We ran HSE06 hybrid DFT on L12 NbCo3 (Pm-3m) and found that its mean density of states in a window of roughly ±0.4 eV centred on E_F is 0.429 states/eV per atom.

We ran r2SCAN+D3(BJ) on rhombohedral ZnCdC2N4 (R-3m) ((1+1) SL) and found that its cell volume per atom is 11.8 Å³ per atom.

We ran r2SCAN meta-GGA on tetragonal lanthanum lutetium vanadium oxide (LaLuV2O8) (I-4m2) ((1+1) SL) and found that its cell volume per atom is 14.0 Å³ per atom.

When Fe4CoIr7 (Cmmm) is calculated with DFT (PBEsol) (remark: not the ground state), the mean density of states in a window of roughly ±0.4 eV centred on E_F is 1.247 states/eV per atom, the spin polarisation near the Fermi level is 2.27 % and the largest atomic spin magnetic moment is 2.016 μ_B.

When tetragonal Pb2SeS (P4/mmm) ((3+3) SL) is calculated with HSE06 hybrid DFT, the cell volume per atom is 28.0 Å³ per atom.

We ran r2SCAN meta-GGA on orthorhombic Pt-Cu-Al compound Pt4CuAl3 (Pmmm) and found that its formation energy per atom is -0.90 eV/atom.

We ran rVV10 on a sheet of silicon(IV) sulfide (SiS2) (bilayer, 180° twist, S on top of S) and found that its IP is 6.61 eV.

We ran MS-PBEl on hexagonal Nb2Ir2SiGe (P-6m2) and found that its cell volume per atom is 15.0 Å³ per atom.

When orthorhombic titanium palladium germanide (TiPdGe) (Pnma) is calculated with optB88-vdW (remark: doubtful: it includes the strain energy of another functional's geometry), the formation energy per atom is -0.62 eV/atom.

When tetragonal Cu-Cd compound CuCd5 (P4/mmm) is calculated with DFT-LDA (remark: doubtful: it includes the strain energy of another functional's geometry), the formation energy per atom is 0.09 eV/atom.

When trigonal MgYCuAsP (P3m1) ((1+1) SL) is calculated with DFT (PBEsol), the bulk modulus B is 85 GPa.

When rhombohedral lithium cobalt iridium silicide (LiCoIrSi) (R-3m) ((2+2) SL) is calculated with r2SCAN+rVV10, the formation energy per atom is -0.50 eV/atom.

We ran SevenNet-0 (machine-learned potential) on monoclinic Ba4Sb2Sn2AsP (Pm) ((1+1) SL) and found that its bulk modulus B is 25 GPa.

When tetragonal magnesium lanthanum carbide (MgLa2C2) (I4/mmm) is calculated with r2SCAN meta-GGA, the mean density of states in a window of roughly ±0.4 eV centred on E_F is 0.639 states/eV per atom.

When wurtzite gallium(III) arsenide (P6_3mc) is calculated with HSE06 hybrid DFT, the cell volume per atom is 22.9 Å³ per atom. As measured, GaAs (F-43m) has a volume of 22.59 Å³/atom (diffraction).

We ran PBEsol+DMFT on Mn6O (P-31m) and found that its maximum PM-phase persistent d-shell moment is 0.618 μ_B, its max. d-shell μ_inst is 2.164 μ_B and its quasiparticle mass enhancement factor m*/m_b is 1.823.

We ran DFT (PBEsol) on orthorhombic Rh-Cu-Al compound Rh4CuAl3 (Pmmm) and found that its mean density of states in a window of roughly ±0.4 eV centred on E_F is 0.414 states/eV per atom.

When trigonal barium strontium nickel sulfide (BaSrNi2S6) (P-3m1) ((2+2) SL) is calculated with HSE06 hybrid DFT, the formation energy per atom is -0.98 eV/atom.

When tetragonal La2Lu2Ge2O (I4/mmm) is calculated with HSE06 hybrid DFT, the theoretical band gap is 0.00 eV.

We ran r2SCAN meta-GGA on rhombohedral titanium vanadium nitride (TiVN2) (R-3m) ((2+2) SL) and found that its crystallographic density D_x is 5.796 g cm⁻³, its nearest-neighbor distance averaged over all atoms is 2.074 Å, its a is 2.956 Å, its c is 28.81 Å, its average nearest-neighbor distance around Ti (CN = 6) is 2.103 Å and its average nearest-neighbor distance around V (CN = 6) is 2.071 Å.

We ran SG4 on monoclinic Cu6SiGe (P2_1/m) ((2+2) SL) (remark: doubtful: it includes the strain energy of another functional's geometry) and found that its formation energy per atom is -0.11 eV/atom.

When Ta4CoNi (Cmme) (1 + 1 superlattice) is calculated with r2SCAN meta-GGA, the average nearest-neighbor distance around Co (CN = 10) is 2.569 Å.

When orthorhombic Mo-Pd-Pt compound MoPdPt (Cmmm) ((1+1) SL) is calculated with r2SCAN meta-GGA, the Debye temperature (elastic) is 365.8 K.

When orthorhombic Ta-Mn compound Ta5Mn (Cmmm) is calculated with DFT (PBEsol), the mean density of states in a window of roughly ±0.4 eV centred on E_F is 0.996 states/eV per atom.